Computed values

Within r2SCAN+D3(BJ)-ATM, Ta3AgAu [Fmm2, No. 42] (I4mm order) is found to have a density of states within about 0.4 eV of the Fermi level of 0.554 states/eV per atom. Within HISS, CaLaGdCu6 [P6/mmm, No. 191] is found to have a density of states within about 0.4 eV of the Fermi level of 0.459 states/eV per atom, a spin polarisation near the Fermi level of 7.54 % and a largest spin moment on one atom of 7.276 μB. Sc6AlN7 [I4/mmm, No. 139] was studied in r2SCAN meta-GGA, where its lattice constant a equals 3.162 Å, its lattice constant c equals 31.04 Å, its density equals 4.224 g/cm³, its mean distance to the nearest neighbour equals 2.167 Å, its shortest distance from Sc to its first shell of neighbours equals 2.098 Å and its longest distance from Sc to its first shell of neighbours equals 2.309 Å. SbNO [Cc] was studied in DFT (PBEsol), where its mean electron mass equals 0.47 electron masses. Co3CuNi4 [P4/mmm] was studied in OFR2, where its net moment equals 0.95 μB per atom. Within r2SCAN meta-GGA, MnNiAl2 [P4/mmm, No. 123] (remark: without LO-TO splitting) is found to have a top optical phonon of 324 cm⁻¹. Within DFT (PBEsol), Ca2Sb3AsP2 [P1, No. 1] is found to have a volume of 25.6 Å³ per atom. InSb-I (-1.6% biaxial strain in the (110) plane) was studied in SG4, where its energy relative to the unstrained cell equals 4.372 meV/atom and its mean in-plane stress, positive in tension equals -1.292 GPa. SnPbCd2Br4I4 [P-1, No. 2] (+0.75% biaxial strain in the (100) plane) was studied in HSE06 hybrid DFT, where its theoretical smallest direct gap equals 3.220 eV and its hole mass (harmonic mean over directions) equals 1.130 m_e. CuAlSe2 [R3m, No. 160] was studied in TASK, where its theoretical smallest direct gap equals 0.360 eV. In the lab, CuAlSe2 (I-42d) shows a band gap of 2.67 eV (295 K). ZrPdAgTl [F-43m, No. 216] was studied in LAK, where its theoretical band gap equals 0.00 eV. Within DFT-LDA, Xe [P63/mmc, No. 194] (-1.2% biaxial strain in the (0001) plane) is found to have a volume of 48.4 Å³ per atom. BaSr2AlO4F [I4/mcm, No. 140] (-0.8% biaxial strain in the (110) plane) was studied in SevenNet-l3i5 (machine-learned potential), where its energy relative to the unstrained cell equals 1.131 meV/atom and its mean in-plane stress, positive in tension equals -1.499 GPa. Within PET-OMat-S (machine-learned potential), Ti4AlGeC2 [P-6m2] is found to have a lowest optical phonon at the zone centre (negative if imaginary) of 99.32 cm⁻¹. CuAs2O6 [P-1, No. 2] (-2.4% uniaxial strain along [010]) was studied in PBEsol+D3(BJ), where its net moment equals 0.11 μB per atom. Within HSE06+D3(BJ), C6H10N22O4 [P-1] is found to have a volume of 10.2 Å³ per atom. When it is measured, the volume is 10.11 Å³/atom (173 K, diffraction).